Computed values

compound & symmetry & case & theory & remark & result & experiment \\
\hline
Y2WO6 & P42/mnm & - & DFT (r2SCAN) & - & volume 13.5 A^3/atom & Y2WO6 (P212121): volume 13.01 Å³/atom (diffraction) \\
Mg2Zn9GaSe12 & Pm & - & HSEsol & - & computed band-gap energy (incl. SOC) 0.78 eV; mass per unit volume 4.94 g/cm^3; decomposition energy ΔE_d (compound minus competing phases) 62 meV per atom & - \\
K4LiFeSi2O8 & Pca21 & - & DFT (r2SCAN) & - & K_0 61 GPa & - \\
ZnThN2 & Pnma & - & DFT (r2SCAN) & - & volume 13.7 A^3/atom & - \\
Th2SiTe2 & R-3m & - & hybrid DFT (HSE06) & - & computed minimum direct energy gap 0.41 eV & - \\
CsRbSc4Hf4N10 & P2/m & - & DFT (r2SCAN) & with most of the surface rearranged & Wulff-averaged surface energy 0.56 J m-2; Wulff area ratio A_{hkl}/A_total for the dominant form 70 %; Wulff shape flatness 4.48; particle elongation (Gibbs–Wulff construction) 1.2; sphericity of the Wulff shape 0.59; formation energy of a 5-nanometer particle -1.681 eV atom⁻¹ & - \\
Rb3Ag11Cd10 & P-6 & - & r2SCAN+rVV10 & - & Wulff-averaged surface energy 0.29 J m-2; Wulff area ratio A_{hkl}/A_total for the dominant form 68 %; Wulff shape flatness 4.2; particle elongation (Gibbs–Wulff construction) 1; sphericity of the Wulff shape 0.66; formation energy of a 5-nanometer particle 0.061 eV atom⁻¹ & - \\
Ir8As8Te3Se5 & P1 & - & r2SCAN+rVV10 & - & K_0 159 GPa & - \\
Co2TaSbO6 & P-3 & - & r2SCAN+U+rVV10 & - & elastic shear modulus 37 GPa; elastic modulus 92 GPa & - \\
CuSc12Ti12N20 & Pm & no spin & DFT (r2SCAN) & - & volume 11.3 A^3/atom & - \\
HfTa2N5 & Cmcm & - & DFT (r2SCAN) & the magnetic order is undecided & net magnetization 0.10 μB/atom & - \\
Ta4Ru & I4/m & - & DFT (r2SCAN) & - & net magnetization 0.00 μB/atom & - \\
G-phase Zr6Pd16Si7 & - & (111) slab & DFT (r2SCAN) & - & surface energy γ 1.75 J m-2 & - \\
Cs2BaSc9Hf6N18 & P-31m & - & DFT (r2SCAN) & - & net magnetization 0.00 μB/atom & - \\
Y2HfS5 & Pnma & - & DFT (r2SCAN) & - & formation enthalpy -2.17 eV atom⁻¹ & - \\
CsCdZn3Ga3Al2Te3Se9 & P1 & - & hybrid DFT (HSE06) & - & computed minimum direct energy gap 2.55 eV; computed band-gap energy (incl. SOC) 2.41 eV & - \\